RPBE gives Mg₂H₄MoWO₁₀ [P1] a calculated band gap of 4.14 eV.
r2SCAN+D3(BJ)-ATM gives Hg₂Cd₃S₃Se₂ [R3m] a calculated band gap of 0.20 eV.
vdW-DF-cx gives an isolated sheet of CdI2-type hafnium(IV) sulfide (thickness of 4 layers) a calculated band gap of 1.00 eV. Experimentally, HfS2 (P-3m1) has a band gap of 1.96 eV (n-type).
HSE06 hybrid DFT predicts that GeSi₅ [C2/m] has a calculated band gap of 0.93 eV.
DFT-LDA predicts that Sn₃GeAsS₂Cl [Pm] has a calculated band gap of 0.00 eV.
HSE06@PBE gives SnGe₂SeTe₂ [P3m1] a calculated band gap of 0.69 eV.
PBE+D3(BJ) predicts that an isolated sheet of bismuth tellurium chloride [P6₃mc] (thickness of 3 layers) has a calculated band gap of 0.27 eV. As measured, BiTeCl (P63mc) has a band gap of 0.77 eV (an absorption edge that doping may raise slightly, at 5 K, by infrared transmission, on thin flakes).
r2SCAN meta-GGA predicts that a (010)-cut slab of iron diantimonide (thickness of about 13 Å, with substitution of the outermost Sb by Sn) has a calculated band gap of 0.00 eV.
r2SCAN meta-GGA gives a (11-20)-oriented surface of CdMgAsCl [P3m1] (8.8 Å thick film) (remark: doubtful: the cells may differ in a second way, such as a distortion that only some of them made, so their differences needn't come from the stated change) a calculated band gap of 0.75 eV.
HSE06@PBE gives AlGa₂PAs₂ [P3m1] a calculated band gap of 1.80 eV.
GGA-PBE gives a (111)-cut slab of strontium difluoride (thickness of about 10 Å, with substitution of the outermost F by Cl) a calculated band gap of 5.37 eV.
PBE+D3(BJ) gives an isolated sheet of Mo₂WS₃Se₃ [Cm] (number of layers: 1) a calculated band gap of 1.65 eV.
GGA-PBE predicts that the (10-10) surface of wurtzite MgTe [P63mc] (16.0 Å film) has a calculated band gap of 2.38 eV. Experiment gives bulk MgTe (β, wurtzite, P63mc) a band gap of 3.49 eV (direct).
WC gives MgZn2CdO4 [Pm] a calculated band gap of 0.82 eV.
GGA-PBEsol gives a (10-10)-oriented surface of Zn₅MgO₆ [P31m] (4.9 Å thick film) a calculated band gap of 1.94 eV.
GGA-PBEsol gives the (111) surface of Sn [Fm-3m] (16.4 Å film) a calculated band gap of 0.00 eV. Experimentally, bulk Sn (α) has a band gap of 0.0 eV (0 K, direct).
GGA-PBE gives HfSi₂N₄ [I-42d] a calculated band gap of 3.00 eV.
GGA-PBE predicts that a (100)-cut slab of ReVSi₄ (film thickness ca. 8 Å, Miller indices {001} in the underlying tetragonal lattice, Ge substitution at the outermost Si positions) has a calculated band gap of 0.00 eV.
AM05 predicts that palladium(IV) fluoride [I4₁md] has a calculated band gap of 0.75 eV.
GGA-PBEsol gives In₂Li₂Rb₃CsCl₁₂ [R3m] a calculated band gap of 3.33 eV.
PBE0 gives GaAl5As5P [Pm] a calculated band gap of 2.68 eV.
r2SCAN+rVV10 predicts that an isolated sheet of MoSnSSe₃ [Cm] (number of layers: 1) has a calculated band gap of 0.00 eV.
HSE06@PBE gives BiSb₃Se₂Te₄ [Cm] a calculated band gap of 0.00 eV.
HSE03 gives GaAl₃P₃As [Amm2] a calculated band gap of 1.77 eV.